First-principles data

LDA run on Hf4CoIr3Sb4 [P-43m, #215] finished: lowest ω_opt(Γ) (< 0 if imaginary) = 94.32 cm^-1
PBE+D3(BJ) run on Hf2SSe2Te [Cm, #8], uniaxial [001] strain of +2.4%, laterally clamped finished: theoretical energy gap = 0.00 eV
PBEsol run on purple plague (AuAl2) [Fm-3m, #225], P = 10 GPa finished: electronic density of states near the Fermi level (within about 0.2 eV) = 0.289 states/eV per atom, average electron speed at the Fermi level = 11.04 10⁵ m/s, polarization-averaged intraband plasma energy = 7.779 eV, mean ρ_0 × λ over crystal directions = 9.761 10⁻¹⁶ Ω m²
LDA run on AsSbSeTe2, 2D slab finished: ΔH_f = -0.07 eV/atom
EAM (force field) run on ZrWMo [Imma, #74], +0.5% isotropic strain within the (001) plane finished: energy relative to the unstrained structure = 1.003 meV atom⁻¹, mean in-plane stress σ_∥ (positive = tensile) = 1.737 GPa
r2SCAN run on TiCo2Be [Fm-3m, #225] finished: V/N = 10.6 Å3/atom
PBE run on ScFe2Co2Ge2 [Pnnm, #58] finished: magnetic moment per atom = 0.88 μ_B/atom
PBE run on beta-HgS [F-43m, #216] finished: bulk modulus K = 51 GPa; vs measured: HgS (P3221): bulk modulus 19.4 GPa (powder, high-pressure X-ray diffraction to 20 GPa)